Calculated properties

In3AlLa2Te6 in #8 / optB86b-vdW (remark: doubtful: it includes the strain energy of another functional's geometry) / ΔH_mix relative to LaInTe2 (R3m) and AlInTe2 (R3m): 54.24 meV atom⁻¹
AlY3Mg2 in #164 / r2SCAN / ρ × λ parallel to the c axis: 18.36 10⁻¹⁶ Ω m²
Zr2AgAl in P4/mmm, +1.5% uniaxial strain along [110], other dimensions held / r2SCAN (remark: without LO-TO splitting) / highest phonon wavenumber at q = 0 (without LO–TO splitting): 295 cm⁻¹
Ru3W2Ta4 in #164 / HSE06 / D(E) averaged from about 0.2 eV below to about 0.2 eV above E_F: 0.657 states/eV per atom
LaCa2N2 in #166 / rVV10 / atomic volume: 22.3 A^3/atom
SrScRu2Ge2 in P4mm / MS0 / atomic volume: 21.2 A^3/atom
Zn2SnTl2Te4 in #12 / r2SCAN / softest optical mode frequency at q = 0 (negative if unstable): 25.74 cm⁻¹
Pt4Ti3 in #139 / PBEsol / D(E) averaged from about 0.2 eV below to about 0.2 eV above E_F: 0.781 states/eV per atom / G_H: 62.36 GPa / aggregate Young's modulus Y (VRH): 169.1 GPa / C11: 226.1 GPa / C12: 195.8 GPa / C13: 151.3 GPa
Ba4SSe3 in P4/mmm / PET-OMAD-S (machine-learned potential) / atomic volume: 34.5 A^3/atom
YZrAl4 in F-43m / LDA (remark: without LO-TO splitting) / highest phonon wavenumber at q = 0 (without LO–TO splitting): 443 cm⁻¹
K2BaS2 in I4/mmm / PET-OMat-S (machine-learned potential) (remark: without LO-TO splitting) / highest phonon wavenumber at q = 0 (without LO–TO splitting): 228 cm⁻¹
Zn3HfCd2 in #123, using the Mg2HfZn3 cell parameters / PBEsol / softest optical mode frequency at q = 0 (negative if unstable): 64.54 cm⁻¹
rock-salt ScS in Fm-3m / TM / D(E) averaged from about 0.4 eV below to about 0.4 eV above E_F: 0.510 states/eV per atom
W3HfTa in #107, using the TaNbW3 cell parameters / HSE06 / D(E) averaged from about 0.2 eV below to about 0.2 eV above E_F: 0.731 states/eV per atom
Zn2ScSbO6 in #146, +3.6% strain along the [0001] axis, no transverse cell relaxation / PBEsol / computed direct band gap: 2.348 eV
Cs5H4F in #12 / r2SCAN (remark: doubtful) / average electron effective mass: 0.60 m_0
Hg3STe2 in #5 / r2SCAN / computed direct band gap: 1.161 eV
ordered W0.8Mo0.2 in #69, +2.4% strain along the [010] axis, no transverse cell relaxation / HSE06 / computed bandgap: 0.00 eV
GePb3SiC4Sn in #1 / PBEsol / atomic volume: 17.9 A^3/atom
Mo3ZrSe8 in P-3m1 / r2SCAN / D(E) averaged from about 0.4 eV below to about 0.4 eV above E_F: 0.551 states/eV per atom
Zn2Au2Pd in #166, -1.5% equibiaxial strain in (0001), other strain components zero / HSE06 / computed bandgap: 0.00 eV
CuFe3 in #139 / HSE06 / total magnetic moment per atom: 2.26 Bohr magnetons per atom
CuAl2Ta in #123 / r2SCAN / formation enthalpy: -0.29 eV/atom
CaV2O6 in C2/m, -0.5% uniaxial strain along [001] / r2SCAN (remark: doubtful: two programs disagree under PBEsol) / unit-cell edge length a: 10.15 Å [experimental value: CaV2O6 (C2/m): a = 10.049, b = 3.671, c = 7.033 Å (powder XRD, on the paper's own axes)]